Calculated properties

## rock salt yttrium antimonide [No. 225]
DFT (LDA) results
volume: 27.9 Å³ per atom
experiment: volume 29.28 Å³/atom (diffraction)

## cubic ZrCoBi [No. 216], -1.5% uniaxial strain along [001], other dimensions held
DFT-PBEsol results
static dielectric constant: 28.6

## tetragonal Cu₈O₃S [No. 111]
DFT-PBEsol results
volume: 14.0 Å³ per atom

## orthorhombic HfZrNiSi₄ [No. 63]
DFT-PBE results
largest spin moment on one atom: 0.000 μB

## perovskite lutetium chromite
LDA+U results
remark: not the ground state
largest spin moment on one atom: 2.826 μB
experiment: ordered moment 2.76 μB (for Cr, at 1.5 K, by neutron diffraction, on a powder)

## hexagonal stannic oxide [No. 180]
PBE+D3(BJ) results
volume: 22.9 Å³ per atom
experiment: SnO2 (P42/mnm): volume 11.92 Å³/atom (diffraction)

## TiO2 [P42/nmc]
PET-OMAD-S (machine-learned potential) results
remark: doubtful: the cell is unstable against strain in DFT
elastic constant C11: 292.4 GPa
elastic constant C12: 321.8 GPa
elastic constant C13: 66.69 GPa
elastic constant C33: 193.0 GPa
elastic constant C44: -169.5 GPa

## Ag3Cu3In2 [Pmm2], -1% uniaxial strain along [100]
PET-OMat-S (machine-learned potential) results
remark: doubtful: it relaxed to a cell whose proportions differ from the given one's by over 8%
energy relative to the unstrained cell: 0.427 meV/atom
uniaxial stress, positive in tension: -0.802 GPa

## tetragonal Fe2B [I4/mcm]
DFT-PBE results
magnetic moment: 1.22 μB per atom
experiment: saturation moment per atom 1.27 μB (extrapolated to 0 K)

## rhombohedral PbGeSSe [No. 160]
DFT-PBEsol results
formation energy: -0.37 eV per atom

## rhombohedral cadmium carbonate [No. 167], on the lattice of MgCO3
MACE-MPA-0 (machine-learned potential) results
remark: without LO-TO splitting
highest zone-center phonon: 1544 cm⁻¹

## trigonal InAuNiSn [No. 156]
DFT (r2SCAN) results
density of states within about 0.2 eV of the Fermi level: 0.473 states/eV per atom
mean Fermi velocity: 8.055 10⁵ m/s

## orthorhombic Zn₇S₆Se [No. 44]
LAK results
hole mass (harmonic mean over directions): 0.506 m_e

## orthorhombic KMnHfF₇ [No. 63]
PBE+U results
magnetic moment: 0.50 μB per atom

## monoclinic ordered NiGe₀.₅Si₀.₅ [No. 4], +1.2% biaxial strain in the (001) plane
DFT-PBEsol results
volume: 12.0 Å³ per atom

## MoAg [R-3m]
DFT-PBEsol results
remark: doubtful: it includes the strain energy of another functional's geometry
energy relative to the Cmmm structure: 9.99 meV/atom